Within r²SCAN, ScHf₄Ir₃Pt₂Sn₂Bi₂Te (Cm) is found to have a shear modulus of 65 GPa and a Young's modulus of 169 GPa.
Within r²SCAN+U, Ag₂Co₂In(PO₄)₃ (C2/c) is found to have a shear modulus of 48 GPa and a Young's modulus of 127 GPa.
Within r²SCAN, CrNbO4 (P2/c) is found to have a shear modulus of 55 GPa and a Young's modulus of 148 GPa. Experiment gives CrNbO4 (alloy, P42/mnm) a shear modulus of 100 GPa and a Young's modulus of 253 GPa.
Be₂GeS₄ (Pmn2₁) was studied in r²SCAN, where its shear modulus equals 44 GPa and its Young's modulus equals 104 GPa.
Within PBEsol, L10 TaIr is found to have a shear modulus of 123 GPa and a Young's modulus of 325 GPa.
KGaTe₂ (I4/mcm) was studied in r²SCAN, where its shear modulus equals 13 GPa and its Young's modulus equals 33 GPa.
Within r²SCAN, Sc₂PdGa₈ (P4/mmm) is found to have a shear modulus of 38 GPa and a Young's modulus of 101 GPa.
K2HfReO6 (Fm-3m) was studied in r²SCAN+rVV10, where its shear modulus equals 121 GPa and its Young's modulus equals 300 GPa.
alpha-Fe2O3 (R-3c) was studied in r²SCAN, where its shear modulus equals 87 GPa and its Young's modulus equals 230 GPa. Measurements on Fe2O3 (R-3c) find a shear modulus of 91 GPa (hematite, 298 K) and a Young's modulus of 200 GPa (hematite, approximate).
ZnCoCr4O8 (F-43m) was studied in r²SCAN+U, where its shear modulus equals 77 GPa and its Young's modulus equals 206 GPa.
NbW5B3 (Ima2) was studied in r²SCAN+rVV10, where its shear modulus equals 182 GPa and its Young's modulus equals 460 GPa.
Within r²SCAN+rVV10, Ba(IO3)2 (P21/c) is found to have a shear modulus of 13.1 GPa and a Young's modulus of 33.2 GPa.
Within r²SCAN, CeThON₂ (P3m1) is found to have a shear modulus of 56 GPa and a Young's modulus of 147 GPa.
Within r²SCAN, CaIr₄Sn₂Sb₁₀ (P1) is found to have a shear modulus of 60 GPa and a Young's modulus of 152 GPa.
Within r²SCAN, AlSiPN₄ (P2₁/m) is found to have a shear modulus of 109 GPa and a Young's modulus of 281 GPa.
Li₂Cu₉NiGa₄S₁₆ (I4̄2m) was studied in r²SCAN, where its shear modulus equals 24 GPa and its Young's modulus equals 65 GPa.
Within r²SCAN, HfGeBr3Cl3 (R3) is found to have a shear modulus of 9 GPa and a Young's modulus of 21 GPa.
Mg7NiO8 (P4/mmm) was studied in r²SCAN+U, where its shear modulus equals 131 GPa and its Young's modulus equals 314 GPa.
Within r²SCAN, ScNbSn (I4/mmm) is found to have a shear modulus of 25 GPa and a Young's modulus of 70 GPa.
Within r²SCAN+D4, GaAlTeSe (P6₃mc) is found to have a shear modulus of 16 GPa and a Young's modulus of 40 GPa.
Within r²SCAN, ZrW2N4 (Pbcn) is found to have a shear modulus of 135 GPa and a Young's modulus of 348 GPa.
Within r²SCAN+rVV10, Y₄BiTe₄ (P3̄m1) is found to have a shear modulus of 19 GPa and a Young's modulus of 48 GPa.
Within r²SCAN, LiSi₂BN₄ (Pmn2₁) is found to have a shear modulus of 173 GPa and a Young's modulus of 417 GPa.
K₄PtHf₄O₁₂ (P3̄m1) was studied in r²SCAN, where its shear modulus equals 70 GPa and its Young's modulus equals 182 GPa.